| Crystal | Space group | System | Functional | Remark | Result | lab value |
|---|---|---|---|---|---|---|
| Sc3CoAu2 | P4/mmm | - | PBEsol | without LO-TO splitting | highest phonon wavenumber at q = 0 (without LO–TO splitting) 275 cm-1 | - |
| ordered Sn0.3Ge0.3Si0.4 | R3m | - | PBEsol | - | volume 25 Å³/atom | - |
| Nb3Ru2Mo2 | R-3m | - | PBEsol | without LO-TO splitting | highest phonon wavenumber at q = 0 (without LO–TO splitting) 236 cm-1 | - |
| SrCuSeF | P4/nmm | - | AM05 | - | volume 18 Å³/atom | volume 18.25 Å³/atom (diffraction) |
| TaPt2 | I4/mmm | - | PET-OMAD-S (machine-learned potential) | - | minimum optical phonon frequency ω_min at the Γ point (imaginary modes negative) 110.1 cm-1 | - |
| WRu2Ag | Ama2 | - | r2SCAN | - | electron-phonon coupling constant λ 0.593; electron mean free path λ (300 K) 3.037 nm | - |
| Zr4ZnInN2 | P-6m2 | - | PBEsol | - | volume 16 Å³/atom | - |
| InAl2N2P | Cm | - | HSE06 | - | electronic density of states near the Fermi level (within about 0.4 eV) 0.041 states/eV per atom | - |
| Cd3ZnSe2Te2 | R3m | - | PBEsol | - | bulk modulus 48 GPa | - |
| SnZrSe3Te | P3m1 | - | rVV10 | - | ΔH_f -0.7 eV per atom | - |
| ZnLi2SiS4 | Pmn21 | - | r2SCAN | - | electron effective mass m* 0.31 m_e | - |
| In4AlAs3Sb2 | R3m | +1.5% biaxial strain in the (0001) plane, other dimensions held | PBEsol | without LO-TO splitting | highest phonon wavenumber at q = 0 (without LO–TO splitting) 298 cm-1 | - |
| Sc2S | P4/nmm | - | LDA | - | electronic density of states near the Fermi level (within about 0.2 eV) 0.849 states/eV per atom | - |
| GaSbNAs | Pmn21 | - | HSE06 | - | computed VBM–CBM gap 0.4 eV | - |
| Li3AgCl4 | I-42m | - | MACE-MPA-0 (machine-learned potential) | - | minimum optical phonon frequency ω_min at the Γ point (imaginary modes negative) 56.61 cm-1 | - |
| CaAlPO | P63mc | - | SOGGA11 | - | directional harmonic mean hole mass ⟨1/m_h*⟩⁻¹ 0.398 m_e | - |
| Ta3W5 | Im-3m | - | HSE06 | - | bulk modulus 284 GPa | - |
| AgIn3Ga2S4Se4 | P-4 | - | PBEsol | - | ΔH_f -0.5 eV per atom | - |
| HfZr2Se6 | R-3 | - | revTPSS | doubtful: it includes the strain energy of another functional's geometry | ΔH_f -1.4 eV per atom | - |
| H2InI5 | P1 | - | evGW0@r2SCAN | - | computed VBM–CBM gap 4.5 eV | - |
| Sn2Si3C3 | Pm | -0.5% biaxial strain in the (100) plane | r2SCAN | - | maximum first-shell bond length around tin 3.323 Å; out-of-plane strain normal to (100) 0.296 % | - |
| GaAl4PSb4 | R3m | +3% biaxial strain in the (0001) plane | r2SCAN | - | strain energy E_s 19.13 meV/atom; half-trace of the in-plane stress tensor (compression negative) 3.545 GPa | - |
| K2Li4BiAs | Pmm2 | - | PBEsol | - | electron effective mass m* 0.14 m_e | - |
| CsSnCl3 | I4/mcm | - | LDA | - | minimum optical phonon frequency ω_min at the Γ point (imaginary modes negative) -29.40 cm-1 | - |
| Li3BrI2 | Imm2 | - | HISS | - | computed VBM–CBM gap 5.6 eV | - |
| HfPbSe3Te | P3m1 | - | HSE06+D3(BJ) | - | computed VBM–CBM gap 0.0 eV | - |
| Ta2W3IrAl2 | P4mm | - | PBEsol | - | electronic density of states near the Fermi level (within about 0.2 eV) 0.653 states/eV per atom; G_H 71.43 GPa; Young's modulus (Voigt–Reuss–Hill average) 194.8 GPa; elastic tensor component C11 278.9 GPa; elastic tensor component C12 231.0 GPa; elastic tensor component C13 187.3 GPa | - |
| MnOsAl | P4/nmm | +2% uniaxial strain along [100] | r2SCAN | - | volume 13 Å³/atom | - |
| ordered Mg0.2Cd0.8Te | R3m | +1.5% uniaxial strain along [1-100] | r2SCAN | - | volume 35 Å³/atom | - |
| Zn4CdS3Se2 | I4mm | - | optB88-vdW | doubtful: it includes the strain energy of another functional's geometry | ΔH_f -0.6 eV per atom | - |
| Ba3La | P4/mmm | - | PET-MAD-S 1.6 (machine-learned potential) | - | ΔH_f 0.1 eV per atom | - |
| Rh2CdLi3 | Cmmm | - | r2SCAN | - | ΔH_f -0.2 eV per atom | - |